Computed values

- CuF3 [C2/m], -2.4% biaxial strain in the (001) plane: rVV10 volume 12.2 Å³ per atom
- Bi2S2Se [C2/m, no. 12]: HSE06+D3(BJ) volume 25.6 Å³ per atom
- Ag2GeS2Se [Cmc2_1, no. 36]: DFT-HSE06 volume 23.9 Å³ per atom
- Cu3HfS4 [P-43m, no. 215]: mBEEF volume 21.8 Å³ per atom
- NaS [C2/m, no. 12]: PBEsol+D3 volume 20.0 Å³ per atom [experiment: NaS (R-3m): volume 26.23 Å³/atom (diffraction)]
- NaBC [P6_3/mmc, no. 194]: WC volume 9.5 Å³ per atom
- Ga2Te3 [Imm2, no. 44]: DFT-PBEsol volume 30.4 Å³ per atom
- half-Heusler TiPtGe [F-43m], -3% biaxial strain in the (110) plane: MACE-MPA-0 (machine-learned potential) volume 17.4 Å³ per atom
- Ti2SiO6 [C2, no. 5]: DFT-r2SCAN volume 16.2 Å³ per atom
- Ba4O3 [P-43m, no. 215], +3.6% biaxial strain in the (111) plane: MACE-MPA-0 (machine-learned potential) volume 34.3 Å³ per atom
- NbVAu2 [P4/mmm], +0.75% biaxial strain in the (110) plane: optPBE-vdW volume 16.8 Å³ per atom
- InB3As4 [R3m, no. 160], at 10 GPa: PET-OMAD-S (machine-learned potential) volume 15.1 Å³ per atom
- Nb2TiBaO8 [P-3m1, no. 164]: DFT-PBEsol volume 16.7 Å³ per atom
- Cd3MgTe2S2 [Fmm2, no. 42]: DFT-r2SCAN volume 29.4 Å³ per atom
- TaMo4 [I4/m]: HSEsol volume 15.6 Å³ per atom
- RhLi [P-6m2, no. 187]: DFT-r2SCAN volume 13.1 Å³ per atom